DFT results

- Na₂MgBr₂Cl₂ (I4/mmm): HSE computed smallest valence-to-conduction band gap at the same k-point 5.169 eV, hole effective mass (harmonic mean over directions) 1.404 mₑ
- TiSnPtSe₆ (P312): r2SCAN+rVV10 computed smallest valence-to-conduction band gap at the same k-point 0.543 eV
- RbMoO3Cl (P21/m), on the lattice of RbUO3Cl: HSE computed smallest valence-to-conduction band gap at the same k-point 2.431 eV
- Fe₃AlInSi₃ (P1̄), (001) biaxial strain, ε = -1%: PBEsol0 (remark: doubtful) computed smallest valence-to-conduction band gap at the same k-point 1.554 eV
- YScSe₂O₆F₂ (Pm), +1.6% equibiaxial strain in (010), other strain components zero: HSE computed smallest valence-to-conduction band gap at the same k-point 5.352 eV
- beta-divanadium pentoxide: HSE06+D3(BJ) computed smallest valence-to-conduction band gap at the same k-point 3.149 eV; vs experiment: V2O5 (Pmmn): smallest direct gap = 2.3 eV (powder, diffuse reflectance)
- gamma-bismuth tin oxide, +2% equibiaxial strain in (110), other strain components zero: GGA-PBEsol computed smallest valence-to-conduction band gap at the same k-point 2.800 eV
- Rb₂CuRhF₆ (Fm3̄m): TASK computed smallest valence-to-conduction band gap at the same k-point 1.204 eV
- Na₂AuGaF₆ (C2/m), lattice fixed to that of Ag₂AuGaF₆: LDA computed smallest valence-to-conduction band gap at the same k-point 2.619 eV
- CaIrO3-type aluminum(III) oxide (Cmcm): HSE computed smallest valence-to-conduction band gap at the same k-point 6.512 eV; vs experiment: Al2O3 (α, R-3c): band gap = 8.8 eV (direct)
- body-centered cubic argon, pressurized to 2 GPa: r²SCAN computed smallest valence-to-conduction band gap at the same k-point 9.789 eV; vs experiment: Ar (Fm-3m) at ambient pressure: band gap = 14.2 eV (exciton series limit in absorption and reflection)
- NaBrF₂ (R3̄m), (0001) biaxial strain, ε = -2.4%: HSE computed smallest valence-to-conduction band gap at the same k-point 3.097 eV, optical transition energy (median) 11.03 eV, elastic strain energy 3.652 meV/atom, ⟨σ∥⟩ (tension positive) -1.106 GPa
- ordered Ba₀.₇₅Sr₀.₂₅NiO₂ (Imm2), +0.5% [001] uniaxial strain: HSE computed smallest valence-to-conduction band gap at the same k-point 2.907 eV
- α-Al₄SiC₄, pressurized to 1.5 GPa: B1WC computed smallest valence-to-conduction band gap at the same k-point 2.777 eV; vs experiment: Al4SiC4 (hexagonal wurtzite-type Al4SiC4, P63mc) at ambient pressure: smallest direct gap = 3.2 eV (phase modulated spectroscopic ellipsometry)
- MoSSe, sheet: GFN1-xTB (tight binding) computed smallest valence-to-conduction band gap at the same k-point 1.366 eV
- LiNCO (R3m): HSE computed smallest valence-to-conduction band gap at the same k-point 6.371 eV
- MgHg2S2Se (C2): HSE computed smallest valence-to-conduction band gap at the same k-point 2.011 eV
- lanthanum scandium oxide (Imma): B1WC computed smallest valence-to-conduction band gap at the same k-point 5.412 eV; vs experiment: LaScO3 (Pnma): band gap = 6.0 eV (onset of optical conductivity)
- C12H18Cd2Cl4N6Se2 (P-1): vdW-DF3-opt2 computed smallest valence-to-conduction band gap at the same k-point 2.599 eV
- CdBiI (P21/m): HISS computed smallest valence-to-conduction band gap at the same k-point 1.237 eV
- HfSn₃O₈ (P1), lattice fixed to that of HfZr₃O₈: GLLB-SC computed smallest valence-to-conduction band gap at the same k-point 4.608 eV
- O₂BrF (Cc): DD-RSH-CAM computed smallest valence-to-conduction band gap at the same k-point 7.096 eV
- K2CuAgHf2Se6 (Amm2), on the lattice of K2CuAgHf2S6: SCAN computed smallest valence-to-conduction band gap at the same k-point 0.428 eV
- Sr3Ga2As4 (C2/c): Hartree-Fock computed smallest valence-to-conduction band gap at the same k-point 6.701 eV
- B8N2AsP3Sb2 (C2): GW (G0W0@HSE06) computed smallest valence-to-conduction band gap at the same k-point 2.163 eV, optical transition energy (median) 6.280 eV
- K₂TlPO₄ (Imm2), +1.5% equibiaxial strain in (001), other strain components zero: DD-RSH-CAM computed smallest valence-to-conduction band gap at the same k-point 6.797 eV
- RbYbSe₂ (R3̄m): CAM-B3LYP (remark: 4f levels left out) computed smallest valence-to-conduction band gap at the same k-point 6.291 eV
- CsAuBr₂ (P4/nmm): GGA-PBEsol computed smallest valence-to-conduction band gap at the same k-point 0.959 eV
- ordered Mg₀.₆Hg₀.₄Se (I4̄m2), (001) biaxial strain, ε = +0.75%: DD-r2SCANH computed smallest valence-to-conduction band gap at the same k-point 1.614 eV
- 51R-carborundum, +2.4% [0001] uniaxial strain: r²SCAN computed smallest valence-to-conduction band gap at the same k-point 3.500 eV; vs experiment: unstrained SiC (3C, F-43m): smallest direct gap = 5.8 eV (X5v-X1c critical point transition, assigned with band calculation, reflectivity)
- chalcopyrite silver gallium disulfide (I4̄2d), (110) biaxial strain, ε = -0.8%: SCAN+rVV10 computed smallest valence-to-conduction band gap at the same k-point 1.459 eV; vs experiment: unstrained AgGaS2 (chalcopyrite, I-42d): band gap = 2.55 eV
- BaCr₂O₅ (Pmmn), +4.5% [001] uniaxial strain: HSE computed smallest valence-to-conduction band gap at the same k-point 2.814 eV, elastic strain energy 4.607 meV/atom, σ_uniaxial (tensile > 0) 2.374 GPa